First-principles data

compound; space group; case; expt.; method; remark; result
cesium sodium molybdenum chloride (CsNaMoCl6); P312; under biaxial strain of +2.4% in the (0001) plane; -; r²SCAN+rVV10; -; net magnetization 0.22 μ_B/atom
zirconium dialuminide; P6/mmm; ε_[1-100] = -4.5%, uniaxial; -; AM05; doubtful; strain energy per atom 23.54 meV atom⁻¹
intermetallic Ta4Nb; P-1; -; -; BEEF-vdW; -; cell volume per atom 18.3 Å³ per atom
Fe2CrCSn; P4/mmm; -3% uniaxial strain along [001]; -; DFT-r2SCAN; -; "density of states within about 0.2 eV of the Fermi energy 0.710 states/eV per atom; degree of spin polarisation around EF -42.01 %; maximum local spin moment 2.102 Bohr magnetons; strain energy per atom 9.597 meV atom⁻¹; uniaxial stress (tension positive) -7.531 GPa"
intermetallic NbNi2; Cmcm; -; -; MACE-MPA-0 (machine-learned potential); -; cell volume per atom 13.4 Å³ per atom
GaGeBi; R-3m; -; -; r²SCAN+SOC; -; computed VBM–CBM gap 0.00 eV
orthorhombic osmium diboride; -; under biaxial strain of -1% in the (001) plane; unstrained OsB2 (Pmmn): volume 9.14 Å³/atom (diffraction); PET-OMat-S (machine-learned potential); -; cell volume per atom 9.1 Å³ per atom
MgCd3ZnTe5; R3m; -; -; r²SCAN0; -; computed lowest direct bandgap 2.725 eV
Sc4Se3SCl4; Fmm2; +2% biaxial strain in the (001) plane, other dimensions held; -; SevenNet-l3i5+D3(BJ) (machine-learned potential); -; "strain energy per atom 7.158 meV atom⁻¹; mean biaxial stress (tension positive) 2.291 GPa"
Rh2Cl2I3Br; P1; -; -; HSE06+D3; -; Br–neighbour distance averaged over the 2 closest atoms 2.501 angstrom
intermetallic Zr2NbAu; P4/mmm; -; -; LDA+SOC; doubtful: it includes the strain energy of another functional's geometry; formation enthalpy -0.32 eV atom⁻¹
zinc silicate; I-42m; -; -; rigid-ion Morse (force field); -; compression modulus 112 GPa
GaAl4P3As2; R3m; -; -; DFT-PBEsol; -; formation enthalpy -0.49 eV atom⁻¹
silver; -; ε_[110] = +2%, uniaxial; unstrained Ag (Fm-3m): volume 17.06 Å³/atom (diffraction); WC; -; cell volume per atom 17.0 Å³ per atom
zinc indium tin nitride (ZnIn2SnN4); I-4; -; -; PET-OMAD-S+D3(BJ) (machine-learned potential); -; "elastic stiffness coefficient c44 81.68 GPa; VRH Poisson's ratio 0.328; longitudinal sound velocity vl (polycrystalline) 5.619 km/s; S-wave velocity of the polycrystalline material 2.844 km/s; elastic Debye temperature θD 392.2 K"
CdInAlSe3Te; P1; -; -; DFT-PBEsol; -; cell volume per atom 28.1 Å³ per atom
intermetallic Zr6HfAl; P-6m2; -; -; DFT-PBEsol; -; softest optical mode frequency at q = 0 (negative if unstable) 74.57 cm⁻¹
vanadium gallium oxide (V3GaO8); Cm; ε_[010] = -1.2%, uniaxial; -; SevenNet-l3i5 (machine-learned potential); without LO-TO splitting; highest Γ-point phonon frequency 870 cm⁻¹
YNi4Ge; Cmmm; -; -; DFT-PBEsol; -; elastic Debye temperature θD 420.8 K
Cd3Al2GaSb3Te3; Cm; -; -; DFT-PBEsol; doubtful; εs 13.9
Au4Pb4BiSb3; P-43m; -; -; DFT-PBEsol; -; "ω_max(Γ) of the simulation cell 116.9 cm⁻¹; enthalpy of mixing ΔH_mix from the F-43m end members AuPbSb and AuPbBi 0.692 meV atom⁻¹"
intermetallic TaFe2In; Fm-3m; -; -; DFT-HSE06; without LO-TO splitting; highest Γ-point phonon frequency 290 cm⁻¹
InGaSeS; Pm; -; -; DFT-PBEsol; -; "hole effective mass (harmonic mean over directions) 0.506 m0; ω_max(Γ) of the simulation cell 386.8 cm⁻¹; enthalpy of mixing ΔH_mix from the P21/m end members InGaS2 and InGaSe2 6.277 meV atom⁻¹"
strontium copper bismuth selenide (SrCuBiSe3); P2_1/m; -; -; DFT-r2SCAN; -; computed lowest direct bandgap 0.912 eV
Na2Li2SrP2; R-3m; -; -; DFT-PBEsol; -; compression modulus 37 GPa
Au2Al; Fm-3m; -; -; r²SCAN-L; -; "density of states within about 0.2 eV of the Fermi energy 0.342 states/eV per atom; average vF 12.81 10⁵ m/s"
intermetallic Zr2InAl; I-4m2; -; -; mBEEF; -; formation enthalpy -0.42 eV atom⁻¹
CdZnSn2Bi4; I-4; at 4.5 GPa; -; HLE17; -; density of states within about 0.2 eV of the Fermi energy 0.047 states/eV per atom
lanthanum cobalt germanide (LaCo2Ge2); I4/mmm; same cell size and shape as LaAu2Ge2; -; LDA (VWN); -; computed VBM–CBM gap 0.00 eV
barium strontium nickel oxide (Ba2SrNiO4); C2/c; -; -; DFT-HSE06; -; computed VBM–CBM gap 3.40 eV
intermetallic CuSnBi; F-43m; -; -; DFT-PBEsol; -; "lattice constant a 6.576 angstrom; density ρ 9.139 g/cm³; ⟨dNN⟩ 2.847 angstrom"
chalcopyrite silver gallium sulfide; -; ε_[001] = +1.5%, uniaxial; unstrained AgGaS2 (I-42d): volume 21.15 Å³/atom (diffraction); r²SCAN+D3(BJ); -; cell volume per atom 21.2 Å³ per atom